CePdGa6 (P4/mmm) (-1% biaxial strain in the (100) plane) was studied in DFT-r2SCAN, where its c equals 7.729 Å, its crystallographic density D_x equals 7.553 g cm⁻³, its mean nearest-neighbour (NN) spacing equals 2.590 Å, its minimum first-shell coordination distance d_min of Pd equals 2.544 Å, its first-shell Pd bond distance (max.) equals 2.567 Å and its strain perpendicular to the (100) plane equals 1.149 %. Measurements on unstrained CePdGa6 (P4/mmm) find a = 4.35, c = 7.922 Å (single crystal, single-crystal X-ray diffraction).